{"formula": "CdAs", "sg": "Pbca", "xc": "r2SCAN+rVV10", "electron effective mass [m0]": 0.23}
{"formula": "RaPt2", "sg": "Fd-3m", "xc": "r2SCAN, for the best-conducting or the mean polarisation", "lowest plasmon energy (best-conducting or mean polarization) [eV]": 7.75}
{"formula": "LiCo2P2", "sg": "I4/mmm", "xc": "r²SCAN", "average volume per atom [Å³ per atom]": 12.2}
{"formula": "strontium pyroniobate (Sr₂Nb₂O₇)", "sg": "Ima2", "xc": "r²SCAN", "high-frequency dielectric constant ε∞": 4.59, "min. optical phonon freq. (Γ point) [cm^-1]": 52, "highest Γ-point phonon frequency including LO–TO splitting [cm^-1]": 869, "mean infrared-active phonon frequency [cm^-1]": 92, "ionic dielectric constant ε_ion": 57.0}
{"formula": "CaNiAl₂", "sg": "Cmcm", "case": "wavelength: 633, thickness: 10", "xc": "PBEsol", "minimum plasma frequency over polarization directions [eV]": 3.83, "ratio of the two largest principal plasma energies (smaller/larger)": 0.94, "633 nm reflectivity [%]": 49, "localised surface plasmon Q factor (−ε1/ε2) for 633 nm light": 0.04, "CIE L*": 76, "CIELAB red–green component": 0.00}
{"formula": "NaGa5Ti2O12", "sg": "Pbam", "xc": "r²SCAN", "crystallographic density Dx [g/cc]": 4.99, "signed distance to the hull of all other phases (positive above) [meV atom⁻¹]": -3, "crystal binding energy relative to isolated atoms [eV per atom]": 5.40}
{"formula": "SrMgBeSb₂", "sg": "P3m1", "xc": "r²SCAN", "crystallographic density Dx [g/cc]": 4.43, "signed distance to the hull of all other phases (positive above) [meV atom⁻¹]": 114, "crystal binding energy relative to isolated atoms [eV per atom]": 3.08}
{"formula": "NaLi₂VO₄", "sg": "Pmn2₁", "xc": "HSE06", "calculated VBM–CBM gap [eV]": 5.72}
{"formula": "calcium metagermanate perovskite", "sg": "Pnma", "xc": "DD-r2SCANH with spin-orbit coupling", "calculated VBM–CBM gap [eV]": 5.01}
{"formula": "NaSc₄Se₅", "sg": "R3m", "case": "wavelength: 633, thickness: 200", "xc": "PBEsol", "minimum plasma frequency over polarization directions [eV]": 1.16, "ratio of the two largest principal plasma energies (smaller/larger)": 1, "633 nm reflectivity [%]": 13, "localised surface plasmon Q factor (−ε1/ε2) for 633 nm light": 0.00, "CIE L*": 51, "CIELAB red–green component": -6}
{"formula": "SrTaN₂", "sg": "P6₃/mmc", "xc": "PBEsol", "intrinsic resistivity at 300 K [μΩ cm]": 38.8}
{"formula": "ScRhH₂", "sg": "P4/mmm", "xc": "anisotropic Eliashberg theory in PBEsol", "anisotropic Eliashberg Tc [K]": 2.0}
{"formula": "Ru2B3", "sg": "P63/mmc", "xc": "phonons alone in r2SCAN, at 300 K", "electronic mean free path ℓ at T = 300 K calculated with r²SCAN [nm]": 31.2}
{"formula": "LuGeF₇", "sg": "P2₁", "xc": "r²SCAN", "remark": "without LO-TO splitting", "highest phonon wavenumber at q = 0 (without LO–TO splitting) [cm^-1]": 685}
{"formula": "Zr₂PH₂", "sg": "P3̄m1", "xc": "PBEsol", "coherence length ξ of the defect-free superconductor [nm]": 3490, "electron–phonon coupling constant times mean square phonon energy [meV²]": 884, "intrinsic London penetration depth [nm]": 44, "electron-phonon-coupling-weighted log-average phonon energy [meV]": 25.7}
{"formula": "mercury polonide (HgPo)", "sg": "P6₃/mmc", "xc": "r2SCAN+rVV10", "average volume per atom [Å³ per atom]": 30.2, "experiment": "HgPo (Fm-3m): volume 30.52 Å³/atom (diffraction)"}
{"formula": "BaSrSiSe₄", "sg": "P2₁", "xc": "r2SCAN+rVV10", "average volume per atom [Å³ per atom]": 28.9}
{"formula": "2H-aluminium nitride", "xc": "Boltzmann equation in r2SCAN", "κl,avg (300 K, phonon BTE, r2SCAN) [W/(m K)]": 337.08, "experiment": "thermal conductivity 180 W/(m K) (ceramic, sintered)"}
{"formula": "BaCdO₂", "sg": "Cmcm", "xc": "r²SCAN", "electron effective mass [m0]": 0.47}
{"formula": "PtSeS", "sg": "F-43m", "xc": "r2SCAN+rVV10", "m*_DOS,e [m0]": 0.738, "minimum directional electron effective mass [m0]": 0.35, "maximum directional electron effective mass [m0]": 0.349, "energy separation to the next conduction band at the CBM [eV]": 0.07, "m*_DOS,h [m0]": 15.179, "smallest principal effective mass of holes [m0]": 2.542}
{"formula": "Ca₄NiN₃", "sg": "Amm2", "xc": "r2SCAN+rVV10", "E_f [eV per atom]": -0.86}
{"formula": "LiScS2", "sg": "Cmmm", "xc": "r²SCAN", "average volume per atom [Å³ per atom]": 17.7}
{"formula": "β-beryllium monoxide", "xc": "r²SCAN", "remark": "without LO-TO splitting", "highest phonon wavenumber at q = 0 (without LO–TO splitting) [cm^-1]": 996, "experiment": "BeO (bromellite, P63mc): highest zone-centre phonon 1097 cm⁻¹ (Raman)"}
{"formula": "Ba₈CaTe₃O₁₈", "sg": "P2₁/c", "xc": "r²SCAN", "magnetization M [μB/atom]": 0.00}